Calculated properties

trigonal Hf2ZrNbS8 [P3m1], +0.8% uniaxial strain along [1-100] / r²SCAN+D3(BJ) / volume 21.7 Å³/atom
triclinic C12H12N2S2 [P-1] / rVV10 / volume 10.2 Å³/atom
cubic MgZrPdHg [F-43m] / PET-OMat-S (machine-learned potential) / volume 19.2 Å³/atom
rhombohedral PtPd3Ga4 [R3] / SevenNet-l3i5 (machine-learned potential) / volume 15.3 Å³/atom
trigonal Sn6Ge5Si [P3m1], -0.8% biaxial strain in the (0001) plane / GFN1-xTB (tight binding) / volume 28.1 Å³/atom
Nb7Mo [I4/mmm] / optB86b-vdW / volume 17.6 Å³/atom
Ca2Ge [Fm-3m] / PBEsol / volume 30.0 Å³/atom [expt.: Ca2Ge (P63mc): volume 31.39 Å³/atom (diffraction)]
tetragonal Ti2Co4CuRh [P4/mmm], at 2.5 GPa / r2SCAN (remark: doubtful) / volume 12.0 Å³/atom
monoclinic CsCdAlP2 [C2/m] / PET-MAD-S 1.6 (machine-learned potential) / volume 28.2 Å³/atom
trigonal ZrP2O6H2 [P-3m1], -1.6% biaxial strain in the (0001) plane / rev-vdW-DF2 / volume 12.6 Å³/atom [expt.: unstrained ZrP2O6H2 (P-3m1): volume 12.89 Å³/atom (diffraction)]
Cu2CdO4 [I41/a], +1.5% biaxial strain in the (001) plane / PBEsol / volume 10.8 Å³/atom
Al6N2P3As [P3m1], at 4 GPa / PBEsol / volume 16.6 Å³/atom
rhombohedral MoPd4 [R-3m] / r2SCAN / volume 15.0 Å³/atom
Ti7Ni6 [R-3m], +0.75% biaxial strain in the (0001) plane / PBEsol / volume 13.3 Å³/atom
monoclinic Nb2Mo3Se10 [Cm] / rVV10 / volume 21.8 Å³/atom
cubic Ag12In3Bi [Im-3m], -3.6% uniaxial strain along [001] / PET-OMAD-S (machine-learned potential) / volume 18.2 Å³/atom
monoclinic C5H5Cl3Hf [P21/m], at 1.5 GPa / PET-OMat-S+D3(BJ) (machine-learned potential) / volume 13.3 Å³/atom
monoclinic Ge2SnTe4 [C2/m], -0.8% biaxial strain in the (001) plane / r2SCAN / volume 30.1 Å³/atom
alpha-Sr2VO4 / r2SCAN / volume 13.1 Å³/atom [expt.: volume 13.22 Å³/atom (diffraction)]
tetragonal Fe4CoNi15 [P4/mmm], -3% uniaxial strain along [110] / PBEsol / volume 10.4 Å³/atom
cubic MoCr4Zn [F-43m] / r²SCAN+rVV10 / volume 12.5 Å³/atom
tetragonal LuSbO4 [I41/amd] / MACE-MPA-0+D3(BJ) (machine-learned potential) / volume 14.1 Å³/atom
Ru2CoPt4Cu [P4/mmm] / HISS (remark: doubtful) / volume 14.6 Å³/atom
In2Al2PAs3 [Cmmm], at 2 GPa / r2SCAN / volume 19.8 Å³/atom
monoclinic Sb3Ga2P2As3 [Cm] / SevenNet-0 (machine-learned potential) (remark: doubtful: it relaxed to a cell whose proportions differ from the given one's by over 8%) / volume 26.9 Å³/atom
monoclinic Ce2Ru2Al2C [C2/m], -1.5% uniaxial strain along [100] / SevenNet-0 (machine-learned potential) / volume 18.7 Å³/atom
monoclinic Hf8Co4SnSb3 [Cm] / PBEsol / volume 18.8 Å³/atom
ScB4Sb5 [I-4] / PBEsol / volume 20.7 Å³/atom
monoclinic MnNb2Se6 [C2/m] / rVV10 (remark: not the ground state) / volume 22.8 Å³/atom
trigonal Pt2Si3 [P-3m1] / PET-OMAD-S (machine-learned potential) / volume 15.8 Å³/atom
orthorhombic CSe [Pnma] / r²SCAN+D3(BJ) / volume 27.1 Å³/atom
tetragonal TiNb2WCo2 [I4mm], +3% biaxial strain in the (001) plane / r2SCAN / volume 15.3 Å³/atom